Computed values

crystal  space group  case  functional  remark  average volume per atom [Å3/atom]  lab value
HgAl₂SeTe₃  P1, no. 1  -  DFT-PBEsol  -  30.1  -
vacancy-ordered double perovskite cesium hexachloroplumbate(IV)  -  -  DFT-r2SCAN  -  32.6  volume 31.38 Å³/atom (diffraction)
Ti₂PtRhCu₂Al₂  P4̄m2, no. 115  -  SCAN  -  13.8  -
Pb₂HfSnO₆  Imm2, no. 44  -  DFT-PBEsol  -  15.0  -
SnSi₃Ge₃C  Cm, no. 8  -  GFN1-xTB (tight binding)  -  20.4  -
Cs₂MoO₂S₂  C2/c, no. 15  -  DFT-HSE06  -  30.5  -
Li2HgSiS3Se  Cm  -  DFT-r2SCAN  -  21.4  -
Hf2CoCu  Fm-3m  -  PET-OMat-S (machine-learned potential)  -  16.2  -
TaNb7  P4/mmm  -  DFT-HSE06  -  17.9  -
B₂PSb  R3m, no. 160  [0001] axis strained uniaxially by +1.5%  DFT-PBEsol  -  14.9  -
Cr3PtN  Pm-3m  -  DFT (LDA)  not the ground state; doubtful  10.7  -
RbLiTeI₆  P312, no. 149  -  WC  -  45.0  -